Simulation summary

## silver antimonate in R-3c
r²SCAN results
atomic volume: 11.9 Å³/atom
experiment: AgSbO3 (Fd-3m): volume = 13.44 Å³/atom (298 K, diffraction)

## hafnium nickel silicide (HfNiSi) in F-43m
PBE results
atomic volume: 16.2 Å³/atom

## ScGe2SbS5 in P3m1, +1% biaxial strain in the (0001) plane
rev-vdW-DF2 results
atomic volume: 21.6 Å³/atom

## AsAlNSb in P3m1
PBE results
atomic volume: 21.7 Å³/atom

## FeSi-type ruthenium monosilicide in P2<sub>1</sub>3, +0.75% biaxial strain in the (110) plane
RPBE results
atomic volume: 13.6 Å³/atom

## cadmium antimonide (Cd<sub>7</sub>Sb) in P4/mmm
PBE results
atomic volume: 24.1 Å³/atom

## niobium platinum selenide (NbPtSe<sub>4</sub>) in P2/m, at 1 GPa
optB88-vdW results
atomic volume: 22.8 Å³/atom

## Mg2SbS2 in P63/mmc
PBE+D3(BJ) results
atomic volume: 23.0 Å³/atom

## β-germanium nitride, -1.2% biaxial strain in the (0001) plane
WC results
atomic volume: 12.4 Å³/atom

## Cs2ClBr in P4/mmm, +3% biaxial strain in the (001) plane
r²SCAN results
atomic volume: 39.9 Å³/atom

## GaAlP2 in P3m1, at 1 GPa
PET-OMat-S (machine-learned potential) results
atomic volume: 20.6 Å³/atom

## intermetallic Cu<sub>2</sub>AuAg in Pmm2
EAM (force field) results
atomic volume: 14.7 Å³/atom

## magnesium zinc oxide (MgZn<sub>5</sub>O<sub>6</sub>) in P3m1, -3% uniaxial strain along [1-100]
PET-MAD-S 1.6 (machine-learned potential) results
atomic volume: 11.7 Å³/atom

## GeAs<sub>2</sub>S<sub>2</sub>Te<sub>2</sub> in I-4m2
PET-MAD-S 1.6 (machine-learned potential) results
atomic volume: 24.7 Å³/atom

## intermetallic Ru<sub>4</sub>RhCo<sub>3</sub> in Pmm2, +2% biaxial strain in the (001) plane
PBEsol results
atomic volume: 12.5 Å³/atom

## Mg<sub>2</sub>GeSiO<sub>6</sub> in R3
PBE+U results
atomic volume: 9.6 Å³/atom

## scandium indium nitride (Sc<sub>2</sub>InN<sub>3</sub>) in P-3m1
SevenNet-0 (machine-learned potential) results
atomic volume: 11.9 Å³/atom

## BaSi in Cmcm, at 1.5 GPa
PBE results
atomic volume: 30.5 Å³/atom
experiment: BaSi (Cmcm) at ambient pressure: volume = 30.97 Å³/atom (diffraction)

## vanadium ruthenium cobalt silicide (V<sub>2</sub>RuCoSi<sub>2</sub>) in R-3m, -1% biaxial strain in the (0001) plane
PBEsol results
atomic volume: 14.1 Å³/atom

## Ga<sub>3</sub>Sb<sub>2</sub>As in P3m1, +0.75% biaxial strain in the (0001) plane
MACE-MPA-0 (machine-learned potential) results
atomic volume: 28.1 Å³/atom

## intermetallic TaMo<sub>6</sub> in Fmmm
PET-MAD-S 1.6 (machine-learned potential) results
atomic volume: 16.1 Å³/atom

## hafnium zinc oxide (HfZnO<sub>3</sub>) in R32, +0.75% uniaxial strain along [0001]
SevenNet-l3i5 (machine-learned potential) results
atomic volume: 12.0 Å³/atom

## cobalt gold germanide (Co<sub>6</sub>AuGe<sub>4</sub>) in R-3m
PBE results
atomic volume: 12.8 Å³/atom

## rock-salt TiC in Fm-3m, at 12 GPa
rSCAN results
atomic volume: 9.7 Å³/atom
experiment: TiC (Fm-3m) at ambient pressure: volume = 10.13 Å³/atom (diffraction)